Calculated properties

W2Co2CuAl3 (No. 47), +0.75% equibiaxial strain in (100) by PBE -> lattice constant a 3.600 Å, lattice constant b 4.032 Å, lattice constant c 7.446 Å, density 9.680 g/cm³, mean distance to the nearest neighbour 2.568 Å, shortest distance from W to its first shell of neighbours 2.555 Å
SnZnSSe (No. 187) by rev-vdW-DF2 -> lattice constant a 3.879 Å, lattice constant c 17.92 Å, density 4.196 g/cm³, mean distance to the nearest neighbour 2.491 Å, shortest distance from S to its first shell of neighbours 2.242 Å, longest distance from S to its first shell of neighbours 2.242 Å
HfMo2Cr (No. 10) by PBEsol -> lattice constant a 2.829 Å, lattice constant b 4.320 Å, lattice constant c 5.135 Å, density 11.37 g/cm³, mean distance to the nearest neighbour 2.648 Å, β of the conventional cell 100.5 °
chalcopyrite zinc germanium arsenide (No. 122), +1.5% equibiaxial strain in (001) by r2SCAN -> lattice constant a 5.759 Å, lattice constant c 11.05 Å, density 5.217 g/cm³, mean distance to the nearest neighbour 2.457 Å, shortest distance from Ge to its first shell of neighbours 2.453 Å, longest distance from Ge to its first shell of neighbours 2.453 Å [measured: unstrained ZnGeAs2 (I-42d): a = 5.67, c = 11.15 Å; unstrained ZnGeAs2 (chalcopyrite, I-42d): density = 5.32 g/cm³]
PbSnPSb (No. 160) by PBE+D3(BJ) -> lattice constant a 4.296 Å, lattice constant c 26.93 Å, density 5.538 g/cm³, mean distance to the nearest neighbour 2.647 Å
Au2ZnGeS4 (No. 121) by PBEsol -> lattice constant a 5.368 Å, lattice constant c 11.51 Å, density 6.613 g/cm³, mean distance to the nearest neighbour 2.326 Å
K14Co2O9 (No. 147) by PBE+U -> lattice constant a 7.529 Å, lattice constant c 10.70 Å
Li2TaOsO6 (No. 146), -2.4% equibiaxial strain in (0001) by PBE -> lattice constant a 5.046 Å, lattice constant c 13.99 Å, density 7.765 g/cm³, mean distance to the nearest neighbour 1.955 Å, shortest distance from Li to its first shell of neighbours 1.967 Å, longest distance from Li to its first shell of neighbours 1.972 Å
WMoO6 (No. 129) by PBE -> lattice constant a 5.329 Å, lattice constant c 8.149 Å, density 5.392 g/cm³, mean distance to the nearest neighbour 1.823 Å
Co3Ag (No. 44) by PBEsol -> lattice constant a 2.566 Å, lattice constant b 17.11 Å, lattice constant c 4.381 Å, density 9.827 g/cm³, mean distance to the nearest neighbour 2.426 Å, shortest distance from Ag to its first shell of neighbours 2.566 Å
LiNbO2 (P63/mmc), -2% biaxial strain in the (11-20) plane by PBEsol -> lattice constant a 2.854 Å, lattice constant c 10.18 Å, density 6.014 g/cm³, mean distance to the nearest neighbour 2.056 Å, shortest distance from O to its first shell of neighbours 2.041 Å, longest distance from O to its first shell of neighbours 2.123 Å [measured: unstrained LiNbO2 (P63/mmc): a = 2.921, c = 10.459 Å (diffraction)]
ScInGa2O6 (R3), +1.6% biaxial strain in the (0001) plane by PBE -> lattice constant a 5.361 Å, lattice constant c 13.92 Å, density 5.681 g/cm³, mean distance to the nearest neighbour 2.046 Å, shortest distance from In to its first shell of neighbours 2.131 Å, longest distance from In to its first shell of neighbours 2.324 Å
ScGa2PO7 (Cm), -0.75% uniaxial strain along [010] by LDA -> lattice constant a 6.472 Å, lattice constant b 7.587 Å, lattice constant c 5.376 Å, density 4.349 g/cm³, mean distance to the nearest neighbour 1.709 Å, shortest distance from P to its first shell of neighbours 1.522 Å
Li2CdZnP2 (No. 160), -2% equibiaxial strain in (0001) by PBEsol -> lattice constant a 4.061 Å, lattice constant c 20.55 Å, density 4.303 g/cm³, mean distance to the nearest neighbour 2.480 Å, shortest distance from P to its first shell of neighbours 2.441 Å, longest distance from P to its first shell of neighbours 2.706 Å
Al6As2PSb3 (P31m) by PBE -> lattice constant a 7.250 Å, lattice constant c 6.907 Å, density 3.740 g/cm³, mean distance to the nearest neighbour 2.502 Å
Hf2ZrSnO8 (No. 121) by r2SCAN -> lattice constant a 5.063 Å, lattice constant c 10.49 Å, density 8.579 g/cm³, mean distance to the nearest neighbour 2.029 Å
Au5Sn (R32), -2.25% biaxial strain in the (0001) plane by PBE -> lattice constant a 5.047 Å, lattice constant c 15.14 Å, density 16.46 g/cm³, mean distance to the nearest neighbour 2.899 Å, shortest distance from Sn to its first shell of neighbours 2.914 Å, longest distance from Sn to its first shell of neighbours 3.037 Å [measured: unstrained Au5Sn (ζ', R32): density = 16300 kg/m³, or 16.3 g/cm³; unstrained Au5Sn (R32): a = 5.092, c = 14.333 Å (diffraction)]
yttrium orthovanadate (YVO4) (No. 141), ε_[110] = -1.5%, uniaxial by PBEsol -> lattice constant a 7.096 Å, lattice constant c 6.252 Å, density 4.302 g/cm³, mean distance to the nearest neighbour 1.805 Å, shortest distance from V to its first shell of neighbours 1.709 Å, longest distance from V to its first shell of neighbours 1.709 Å [measured: unstrained YVO4 (I41/amd): density = 4.22 g/cm³ (298 K); unstrained YVO4 (zircon, I41/amd): a = 7.133, c = 6.291 Å (single crystal)]
Ta4WC5 (I4/m), +1.5% uniaxial strain along [001] by PBE -> lattice constant a 7.024 Å, lattice constant c 4.519 Å, density 14.41 g/cm³, mean distance to the nearest neighbour 2.206 Å, shortest distance from Ta to its first shell of neighbours 2.202 Å, longest distance from Ta to its first shell of neighbours 2.260 Å
NbCo2 (No. 227), +1% equibiaxial strain in (111) by PBEsol -> lattice constant a 6.665 Å, density 9.457 g/cm³, mean distance to the nearest neighbour 2.475 Å, shortest distance from Co to its first shell of neighbours 2.343 Å, longest distance from Co to its first shell of neighbours 2.370 Å, strain normal to the (111) plane -0.684 % [measured: unstrained NbCo2 (MgCu2 type, Fd-3m): a = 6.777 Å]
La2AsN2 (No. 139), under an applied pressure of 2 GPa by r2SCAN -> lattice constant a 3.956 Å, lattice constant c 13.51 Å, density 5.979 g/cm³, mean distance to the nearest neighbour 2.591 Å, mean distance from the La site to its 4 nearest neighbours 2.367 Å
ZrW2MoN4 (P2/m), -1% biaxial strain in the (001) plane by PBEsol -> lattice constant a 4.930 Å, lattice constant b 2.854 Å, lattice constant c 5.801 Å, density 12.43 g/cm³, mean distance to the nearest neighbour 2.167 Å, shortest distance from Zr to its first shell of neighbours 2.229 Å
CrMnTe2 (No. 160) by PBE -> lattice constant a 4.432 Å, lattice constant c 22.14 Å, density 4.791 g/cm³, mean distance to the nearest neighbour 2.721 Å
BC2N (Pmm2), +1.5% uniaxial strain along [010] by PBE -> lattice constant a 2.538 Å, lattice constant b 2.605 Å, lattice constant c 3.637 Å, density 3.373 g/cm³, mean distance to the nearest neighbour 1.551 Å, shortest distance from C to its first shell of neighbours 1.527 Å
Cs2Au2Br3Cl3 (No. 42) by PBE -> lattice constant a 11.04 Å, lattice constant b 11.69 Å, lattice constant c 10.89 Å, density 4.754 g/cm³, mean distance to the nearest neighbour 2.720 Å
HfSiC2 (No. 186) by PBE -> lattice constant a 3.309 Å, lattice constant c 11.18 Å, density 7.224 g/cm³, mean distance to the nearest neighbour 1.976 Å
Pb3CdSeTe3 (No. 47), ε_[010] = -3.6%, uniaxial by PBEsol -> lattice constant a 4.434 Å, lattice constant b 6.078 Å, lattice constant c 8.789 Å, density 8.382 g/cm³, mean distance to the nearest neighbour 3.033 Å, shortest distance from Pb to its first shell of neighbours 3.039 Å
TaNbP2 (No. 44), ε_[010] = +1%, uniaxial by PBEsol -> lattice constant a 3.297 Å, lattice constant b 3.354 Å, lattice constant c 11.25 Å, density 8.960 g/cm³, mean distance to the nearest neighbour 2.516 Å, shortest distance from P to its first shell of neighbours 2.511 Å
ScGe2SbTe5 (No. 156), ε_[11-20] = +3.6%, uniaxial by rev-vdW-DF2 -> lattice constant a 4.227 Å, lattice constant c 16.87 Å, density 5.918 g/cm³, mean distance to the nearest neighbour 2.913 Å, shortest distance from Te to its first shell of neighbours 2.882 Å, longest distance from Te to its first shell of neighbours 3.280 Å
SnO (Pmn21), -0.5% biaxial strain in the (010) plane by PBE+D3(BJ) -> lattice constant a 3.334 Å, lattice constant b 5.735 Å, lattice constant c 3.848 Å, density 6.081 g/cm³, mean distance to the nearest neighbour 2.155 Å, shortest distance from O to its first shell of neighbours 2.155 Å [measured: unstrained SnO (tP4, P4/nmm): density = 6.45 g/cm³]
TiSi2O6 (No. 21), under an applied pressure of 3 GPa by PBEsol -> lattice constant a 5.105 Å, lattice constant b 9.310 Å, lattice constant c 5.785 Å, density 2.417 g/cm³, mean distance to the nearest neighbour 1.632 Å, mean distance from the Ti site to its 4 nearest neighbours 1.788 Å
TaNbO5 (No. 10), +1.5% equibiaxial strain in (001) by PBEsol -> lattice constant a 6.898 Å, lattice constant b 3.913 Å, lattice constant c 7.632 Å, density 6.000 g/cm³, mean distance to the nearest neighbour 1.934 Å, shortest distance from O to its first shell of neighbours 1.881 Å